DD-r²SCANH with spin-orbit coupling predicts that CdRh2O4 in Fd-3m has a computed energy band gap of 2.61 eV. HSE06 gives spinel ZnSc2S4 a computed energy band gap of 1.57 eV. When it is measured, the band gap is 2.1 eV (powder, 300 K, optical). HSE06 gives Ba2AlSbO6 in Fm-3m a computed energy band gap of 3.43 eV. HSE06 predicts that Sr(BF4)2 in I4/m has a computed energy band gap of 10.21 eV. G0W0 with spin-orbit coupling predicts that NaAlTe2 in I4/mcm has a computed energy band gap of 2.55 eV. r²SCAN+rVV10 predicts that silver selenide in P6_3/mmc has a computed energy band gap of 0.00 eV. Experimentally, Ag2Se (P212121) has a band gap of 0.2 eV (polycrystal). G0W0 with spin-orbit coupling gives KScTe2 in R-3m a computed energy band gap of 1.83 eV. HSE06+D3 predicts that NH4SnF3 in Cm has a computed energy band gap of 4.70 eV. DD-r²SCANH with spin-orbit coupling gives AgTaSiO5 in Cc a computed energy band gap of 5.11 eV. HSE06 gives RhTeCl in C2/m a computed energy band gap of 1.79 eV. Experimentally, it has a band gap of 0.7 eV (295 K, transmission EELS excitation onset). r²SCAN+rVV10 gives Ba2CaLaSb3 in Pnma a computed energy band gap of 0.78 eV. HSE06 gives La3AlO6 in Cmc2_1 a computed energy band gap of 5.80 eV. HSE06 gives Ca(N3)Cl in P21/m a computed energy band gap of 5.42 eV. G0W0 with spin-orbit coupling gives lead fluoride in P-62m a computed energy band gap of 5.08 eV. In the lab, PbF2 (phase not stated) shows a band gap of 5.8 eV (300 K). r2SCAN predicts that Rb2UO2Cl4 in C2/m has a computed energy band gap of 2.50 eV. HSE06 predicts that Be3AsP in I2_12_12_1 has a computed energy band gap of 1.27 eV. r2SCAN gives potassium tetrasilicate in C2 a computed energy band gap of 4.99 eV. r²SCAN+rVV10 gives rocksalt praseodymium bismuthide (remark: 4f levels left out) a computed energy band gap of 0.00 eV. HSE06 gives K2AuNbO4 in Amm2 a computed energy band gap of 3.03 eV. r2SCAN predicts that SmRuGe in Pnma (remark: 4f levels left out) has a computed energy band gap of 0.00 eV. r2SCAN gives vanadium antimonate in I4_1/a a computed energy band gap of 1.37 eV. G0W0 with spin-orbit coupling predicts that Ga3BO6 in Pnma has a computed energy band gap of 5.75 eV. G0W0 with spin-orbit coupling gives KAsH2 in P21 a computed energy band gap of 4.07 eV. DD-r²SCANH with spin-orbit coupling gives layered cesium antimony iodide a computed energy band gap of 2.12 eV. Measurements on it find a band gap of 2.05 eV (layered perovskite). HSE06 gives tin tungstate in Pc a computed energy band gap of 3.34 eV. Experiment gives SnWO4 (β, P213) an optical gap of 2.91 eV (powder, microcubes). HSE06 with spin-orbit coupling predicts that antifluorite rubidium oxide has a computed energy band gap of 2.67 eV. r²SCAN+rVV10 predicts that CsRb2PtGe4 in Pmmn has a computed energy band gap of 0.00 eV. r²SCAN+rVV10 predicts that Y2Tl3O2 in P4/mmm has a computed energy band gap of 0.00 eV. HSE06 predicts that CsTmS2 in P63/mmc (remark: 4f levels left out) has a computed energy band gap of 2.99 eV. r²SCAN+rVV10 predicts that LuTaC2 in R-3m has a computed energy band gap of 0.00 eV. r2SCAN gives NaTmHg2Tl4 in P4/mmm (remark: 4f levels left out) a computed energy band gap of 0.00 eV. r2SCAN predicts that VSi in Cmcm has a computed energy band gap of 0.00 eV.